{"compound": "B2 AlNi", "space_group": "Pm-3m", "system": "-1.6% biaxial strain in the (111) plane", "method": "GGA-PBEsol", "cell volume per atom [Å3/atom]": 11.5, "measured": "unstrained AlNi (Pm-3m): volume = 11.96 Å³/atom (diffraction)"}
{"compound": "platinum sulfide PtS", "space_group": "P4₂/mmc", "system": "+1.5% biaxial strain in the (001) plane", "method": "GGA-PBEsol", "unit-cell parameter a [Å]": 3.527, "lattice parameter c [Å]": 5.991, "ρ_calc [g/cm3]": 10.12, "average distance from each atom to its closest neighbor [Å]": 2.314, "shortest Pt–neighbor distance in the first coordination shell [Å]": 2.314, "longest center-to-vertex distance in the Pt coordination polyhedron [Å]": 2.314, "measured": "unstrained PtS (P42/mmc): density = 10.04 g/cm³ (300 K); unstrained PtS (cooperite, P42/mmc): a = 3.47, c = 6.12 Å"}
{"compound": "rock-salt NY", "space_group": "Fm-3m", "system": "+1.6% biaxial strain in the (001) plane", "method": "PBE0", "computed band gap E_g [eV]": 1.77, "measured": "unstrained NY (Fm-3m): band gap = 1.5 eV"}
{"compound": "barium calcium titanium oxide BaCaTi₂O₆", "space_group": "I-42m", "system": "on the lattice of SrCaTi2O6", "method": "r²SCAN", "remark": "without LO-TO splitting", "highest phonon wavenumber at q = 0 (without LO–TO splitting) [1/cm]": 838}